Computed values

Crystal  Symmetry  Case  Functional  Remark  Result  measured
Ga2AlAs3  Imm2  (100) surface, 10.2 Å film  PBE  -  ionization potential (IP) 5.05 eV  -
monoclinic HgZn7SeS7  Pm  -  PBE  -  E_f -0.69 eV atom⁻¹  -
theta-Al2O3  C2/m  -  HSE06@PBE  -  calculated largest gap near EF 6.285 eV; calculated HOMO-LUMO gap 6.285 eV  band gap 7.4 eV (θ)
(101) tetragonal BaCo2As2 surface  I4/mmm  11.1 Å film  PW91  doubtful: it includes the strain energy of another functional's geometry  surface energy σ 0.99 J m⁻²  -
(110) orthorhombic HfSnS4 surface  Imma  10.2 Å film  PBE  -  ionization potential (IP) 6.20 eV  -
Ag2F  P-3m1  (10-10) surface, 5.0 Å film  PBE  doubtful: it includes the strain energy of another functional's geometry  surface energy σ 0.43 J m⁻²  -
In2NAs  R3m  (11-20) surface, 7.7 Å film  PBEsol  -  electron affinity χ 4.50 eV  -
(100) monoclinic yttrium niobate surface  P21  5.1 Å film  PBEsol  -  ionization potential (IP) 6.78 eV  -
(010) orthorhombic FeCoNi surface  Imm2  5.3 Å film  MEAM (force field)  -  surface energy σ 2.23 J m⁻²  -
chalcopyrite magnesium silicon arsenide  -  V_{As}⁰, 32-atom cell  HSE06+D3(BJ)  -  calculated largest gap near EF 0.449 eV; calculated HOMO-LUMO gap 0.269 eV; net spin magnetisation per cell 0.998 μB; largest on-site spin moment 0.114 μB  undoped MgSiAs2 (I-42d): band gap 1.83 eV
tetragonal NaLiCl2  P4/mmm  -  PBE  doubtful  mh* (harmonic average over directions) 1.207 m0  -
Al  -  (311) film, about 11 Å thick  MS2  -  work function Φ 4.30 eV  -